First-principles data

ReMnIr6 [P4/mmm, no. 123] | r2SCAN meta-GGA | maximum atomic magnetic moment μ_max: 3.68 μ_B | magnetic polarization J: 0.00 T | absolute value of the spin polarization at EF: 0.00 % | FM stabilisation energy against the most favourable competing order: -27 meV per magnetic atom
Li2RhO3 (lithium rhodate(IV)) [C2/m, no. 12] | r2SCAN meta-GGA (remark: the magnetic order is undecided) | maximum atomic magnetic moment μ_max: 0.55 μ_B | magnetic polarization J: 0.22 T | absolute value of the spin polarization at EF: 100 % | FM stabilisation energy against the most favourable competing order: 3 meV per magnetic atom
Mn2CoGa [Fm-3m, no. 225] | r2SCAN meta-GGA | maximum atomic magnetic moment μ_max: 3.44 μ_B | magnetic polarization J: 1.91 T | absolute value of the spin polarization at EF: 5 % | FM stabilisation energy against the most favourable competing order: 87 meV per magnetic atom [expt.: Mn2CoGa (F-43m): saturation moment per atom = 0.495 μB (polycrystal, 5 K, SQUID)]
Mn2SbO2(AsO4) [Pnma] | r2SCAN+U | maximum atomic magnetic moment μ_max: 4.12 μ_B | magnetic polarization J: 0.00 T | FM stabilisation energy against the most favourable competing order: -7 meV per magnetic atom